Calculated properties

HSE06 run on potassium metazirconate [No. 12] finished: calculated band gap = 5.68 eV
r2SCAN run on ScRu3Al2 [No. 65] finished: calculated band gap = 0.00 eV
r2SCAN+rVV10 run on vanadium monoarsenide [No. 109] finished: calculated band gap = 0.00 eV [measured: VAs (Pnma): band gap = 0 eV (metallic, no gap)]
r2SCAN+rVV10 run on tantalum tetratelluride [No. 124] finished: calculated band gap = 0.00 eV [measured: band gap = 0 eV (metallic, no gap)]
r2SCAN+rVV10 run on AgIn3As2S2 [No. 115] finished: calculated band gap = 0.18 eV
HSE06 run on LaLuSi2B2O10 [No. 7] finished: calculated band gap = 7.24 eV
r2SCAN+rVV10 run on Cs2S8O25 [No. 1] finished: calculated band gap = 5.15 eV
HSE06 run on GaGeH3CO3 [No. 148] finished: calculated band gap = 5.46 eV